Calculated properties

W2PtSe2Te4 (space group #156), fixed Cr2PtSe2Te4 cell; r2SCAN; calculated band-gap energy: 0.00 eV
TaRe (space group Cmmm), -0.5% uniaxial strain along [010]; PBE; calculated band-gap energy: 0.00 eV
MnNiP2S6 (space group #5); PBE; calculated band-gap energy: 0.31 eV
SrPbTi2O6 (space group #25); PBE+U; calculated band-gap energy: 2.17 eV [experimental value: Pb0.5Sr0.5TiO3 (alloy): optical gap = 3.55 eV (film)]
MgZnO2 (space group #26), uniaxial strain ∥ [100]: +2%; PBE0@PBE; calculated band-gap energy: 4.56 eV [experimental value: MgZnO2 (alloy, P63mc): band gap = 4.5 eV (film)]
SrLa2ZrO6 (space group P21/c), on the lattice of BaLa2ZrO6; PBE; calculated band-gap energy: 2.71 eV
LuNi5 (space group #191), uniaxial strain ∥ [1-100]: +2%; r2SCAN; calculated band-gap energy: 0.00 eV
SnFeGe (space group Ima2), spins alternating (100) planes; PBE; calculated band-gap energy: 0.00 eV
SnGeSb4Se8 (space group #8), (010)-plane biaxial strain: +3%, cell clamped out of plane; optB88-vdW; calculated band-gap energy: 0.00 eV
ScGeGaTe4, 2D sheet, fixed ScGeSbTe4 cell; PBE; calculated band-gap energy: 0.00 eV
ZrSnS4, 2D sheet; HSE06; calculated band-gap energy: 1.18 eV
Sr2CdTeO6 (space group #12); HSE06@PBE; calculated band-gap energy: 3.36 eV [experimental value: Sr2CdTeO6 (P21/c): band gap = 3.8 eV (powder, diffuse reflectance)]
In2AlSbAs2 (space group #119), (001) plane strained biaxially by -3%; LDA (VWN); calculated band-gap energy: 0.00 eV
MgZnSi2O6 (space group R3); PBEsol; calculated band-gap energy: 4.57 eV
B2AsSb (space group P-4m2), +2% biaxial strain in the (001) plane, other dimensions held; GW (G₀W₀@PBE); calculated band-gap energy: 1.26 eV
BiTeI, 2D sheet, isotropic in-plane strain of -1%; PBEsol+SOC (remark: doubtful: the k-points may have missed a band edge, or a crossing of bands); calculated band-gap energy: 0.89 eV
TaSbO5 (space group #107), at 1.5 GPa; PBE (remark: doubtful); calculated band-gap energy: 1.96 eV
Mg2SnSiN4 (space group I-4); r²SCAN+rVV10; calculated band-gap energy: 2.45 eV
ZrGeO4 (space group #166), applied [1-100]–[0001] shear of +2.4%; HSE06@PBE; calculated band-gap energy: 6.26 eV
BiSbO4 (space group #2), at 5 GPa; HSE06@PBE; calculated band-gap energy: 3.38 eV
Zn2SSe (space group #115); TPSS; calculated band-gap energy: 1.67 eV
KNaPt4Se3S3 (space group Cm); HSE06@PBE; calculated band-gap energy: 1.74 eV
matlockite-type SrFCl (space group P4/nmm); revPBE+D3(BJ)+SOC; calculated band-gap energy: 6.07 eV
GaAlN2 (space group #31); PBE; calculated band-gap energy: 2.65 eV